DFT results

We ran HSEsol on CuSc₂PbO₆ (space group P-6m2) and found that its calculated bandgap is 0.00 eV.
When ordered Ga₀.₈Al₀.₂P (space group R3m) (+2.25% shear strain between [11-20] and [1-100]) is calculated with r2SCAN meta-GGA, the hole effective mass mh* harmonically averaged over directions is 0.266 mₑ, the strain energy per atom is 1.987 meV/atom and the shear stress σs is 1.395 GPa.
When L10 NiFe (+1% uniaxial strain along [001]) is calculated with MACE-MPA-0 (machine-learned potential) (remark: without LO-TO splitting), the highest phonon wavenumber at q = 0 (without LO–TO splitting) is 249 cm-1.
We ran r2SCAN meta-GGA on SnC₅ (space group P3m1) and found that its volume is 8.7 Å3/atom.
When ZrTa₃Si₄ (space group Pmm2) is calculated with DFT (PBE), the calculated density is 9.321 g/cm^3, the mean nearest-neighbour (NN) spacing is 2.661 angstrom, the lattice parameter a is 3.431 angstrom, the b lattice parameter is 7.907 angstrom, the unit-cell edge length c is 4.902 angstrom and the mean first-shell distance ⟨R⟩ for the Ta site is 2.880 angstrom.
We ran DFT-LDA on CdHg₂Zn₅Se₈ (space group Pm) and found that its volume is 23.9 Å3/atom.
When ordered CdCl₁.₅Br₀.₅ (space group P-6m2) is calculated with PBEsol+D3(BJ) (remark: without LO-TO splitting), the highest phonon wavenumber at q = 0 (without LO–TO splitting) is 308 cm-1.
When Ti₄C₃N (space group Pm-3m) (+3% uniaxial strain along [001], other dimensions held) is calculated with PET-MAD-S 1.6 (machine-learned potential) (remark: without LO-TO splitting), the highest phonon wavenumber at q = 0 (without LO–TO splitting) is 586 cm-1.
When zinc-blende AlAs (+4.5% uniaxial strain along [001], other dimensions held) is calculated with GW (G0W0 from PBE), the calculated bandgap is 1.94 eV. In experiments on unstrained AlAs (F-43m), the band gap is 2.2 eV (298 K).
When BiTlCo₂O₆ (space group P4mm) is calculated with PBE+U, the lattice parameter a is 5.290 angstrom and the unit-cell edge length c is 4.833 angstrom.
When WS₂ (space group P6₃/mmc) is calculated with MACE-MPA-0+D3(BJ) (machine-learned potential), the volume is 17.9 Å3/atom. As measured, WS2 (P63/mmc) has a volume of 17.68 Å³/atom (diffraction).
We ran DFT (PBE) on NiAu₂O₄ (space group I4₁/a) (+0.5% biaxial strain in the (001) plane) and found that its calculated bandgap is 0.00 eV.
We ran DFT (PBE) on ScInAl₂N₄ (space group I-4) and found that its volume is 12.8 Å3/atom.
We ran LDA+U on MgZnO2 (space group P4/mmm) (-3% biaxial strain in the (001) plane) and found that its lowest optical-branch frequency at the BZ center (negative for an imaginary mode) is 191.6 cm-1.
When Ba₃Bi₂O₆ (space group I4/mmm) is calculated with DFT (PBEsol), the calculated density is 7.328 g/cm^3, the mean nearest-neighbour (NN) spacing is 2.314 angstrom, the lattice parameter a is 4.555 angstrom, the unit-cell edge length c is 20.23 angstrom and the average of the 5 shortest interatomic distances from the Bi site is 2.244 angstrom.
When CuBr (space group P4/nmm) (on the lattice of CuI) is calculated with HSE06 hybrid DFT, the calculated bandgap is 1.75 eV. When unstrained CuBr (cubic, F-43m) is measured, the band gap is 2.94 eV (293 K).
We ran Stillinger-Weber (force field) on Cd₄S₂SeTe (space group P3m1) and found that its volume is 27.6 Å3/atom.
We ran PET-MAD-S 1.6 (machine-learned potential) on InGaAl₂P₄ (space group Amm2) and found that its volume is 21.7 Å3/atom.
When ordered Ga₀.₅Al₀.₅N (space group P3m1) (-0.75% uniaxial strain along [11-20]) is calculated with DFT-LDA, the lattice parameter a is 3.124 angstrom, the unit-cell edge length c is 5.067 angstrom, the calculated density is 4.860 g/cm^3, the mean nearest-neighbour (NN) spacing is 1.894 angstrom, the shortest Ga–neighbor distance in the first coordination shell is 1.916 angstrom and the distance from gallium to the furthest atom in its first coordination sphere is 1.943 angstrom.
We ran r2SCAN meta-GGA on ScIn₂AlO₆ (space group Cm) (remark: doubtful: it includes the strain energy of another functional's geometry) and found that its E_f is -2.59 eV per atom.
We ran r2SCAN meta-GGA on CaSrNb₂O₆ (space group P4/mmm) (remark: doubtful) and found that its mean density of states in a window of roughly ±0.2 eV centred on EF is 0.248 states/eV per atom.
We ran DFT-LDA on Ta2NbGe6 (space group C222) and found that its volume is 15.6 Å3/atom.
When Hf₃Ni₂Si₃ (space group Cmcm) (+1.2% biaxial strain in the (100) plane) is calculated with DFT (PBEsol), the volume is 15.1 Å3/atom. When unstrained Hf3Ni2Si3 (Cmcm) is measured, the volume is 15.35 Å³/atom (diffraction).
We ran HSE06 hybrid DFT on InAl₂P₃ (space group P3m1) and found that its calculated direct gap Eg,dir is 2.547 eV.